Compound & Symmetry & System & Functional & Volume [Å³/atom] & experiment \\
\hline
monoclinic K₄Ni₃O₆ & C2/m, no. 12 & - & r2SCAN & 16.2 & - \\
monoclinic LaCuS₂ & P2₁/c, no. 14 & - & r2SCAN & 20.7 & volume 20.70 Å³/atom (diffraction) \\
orthorhombic Ce₂Ni₇Al₃ & Cmmm, no. 65 & - & r2SCAN & 14.5 & - \\
Mn2BeB2 & I41/amd & - & r2SCAN & 8.3 & - \\
monoclinic Fe₂O₃ & Cm, no. 8 & - & r2SCAN & 10.9 & Fe2O3 (R-3c): volume 10.06 Å³/atom (diffraction) \\
orthorhombic Y₃Cu₄Ge₄ & Immm, no. 71 & - & r2SCAN & 17.5 & - \\
orthorhombic Cr₂TaO₆ & Pbcn, no. 60 & - & r²SCAN+U+rVV10 & 10.2 & - \\
cubic Zn₂GeSe₄ & Fd3̄m, no. 227 & - & r2SCAN & 21.9 & - \\
orthorhombic CsSnI₃ & Pnma, no. 62 & - & r2SCAN & 47.3 & volume 43.59 Å³/atom (300 K, diffraction) \\
monoclinic Sr₂YTaO₆ & C2/m, no. 12 & treated as non-magnetic & r2SCAN & 14.1 & Sr2YTaO6 (P21/c): volume 14.04 Å³/atom (293 K, diffraction) \\
monoclinic Ca₂SbTeI₅ & C2/m, no. 12 & - & r²SCAN+rVV10 & 39.2 & - \\
monoclinic ThTe₃ & P2₁/m, no. 11 & - & r²SCAN+rVV10 & 35.7 & - \\
tetragonal GdPdPt₂ & P4/mmm, no. 123 & - & r2SCAN & 17.5 & - \\
CsCl-type NH₄F & - & - & r²SCAN+rVV10 & 5.7 & NH4F (P63mc): volume 10.17 Å³/atom (diffraction) \\
monoclinic K₃Pt₄In₂ & C2/c, no. 15 & - & r2SCAN & 21.8 & - \\
perovskite CaSnO₃ & - & - & r2SCAN & 12.4 & volume 12.42 Å³/atom (diffraction) \\
rhombohedral Y₂Fe₃Ni & R3̄m, no. 166 & - & r2SCAN & 16.4 & - \\
orthorhombic Cs₃TeI & Pnma, no. 62 & - & PBE & 59.4 & - \\
Na5PuO6 & C2/m & - & r2SCAN & 12.7 & - \\
V2Fe8C & Cmmm & - & r2SCAN & 11.6 & - \\
Ge2RuI6 & C2/m & - & r2SCAN & 36.2 & - \\
rhombohedral CaCrCl₆ & R3, no. 146 & - & r²SCAN+rVV10 & 25.0 & - \\
hexagonal MgNi₃B₂ & P6₂22, no. 180 & - & PBE & 10.1 & - \\
tetragonal MgMn₂GaN & P4/mmm, no. 123 & - & r2SCAN & 13.5 & - \\
MgVWB6 & R3m & - & PBE & 8.6 & - \\
tetragonal ThUSb₂As₂ & I4mm, no. 107 & - & r²SCAN+rVV10 & 25.7 & - \\
cubic Sm₃InN & Pm3̄m, no. 221 & - & r2SCAN & 24.1 & volume 23.64 Å³/atom (diffraction) \\
tetragonal LaCuSiH & P4/nmm, no. 129 & - & r2SCAN & 16.4 & - \\
monoclinic CdMnCrO₄ & C2/c, no. 15 & - & r²SCAN+U & 11.6 & - \\
monoclinic FeSbO₂F₂ & C2/c, no. 15 & - & r²SCAN+U & 13.3 & volume 13.15 Å³/atom (293 K, diffraction) \\
monoclinic Pr₂Ta₂O₇Cl₂ & C2/m, no. 12 & - & r2SCAN & 14.9 & - \\
hexagonal MnIn₂GaO₆ & P6̄m2, no. 187 & - & r2SCAN & 11.5 & - \\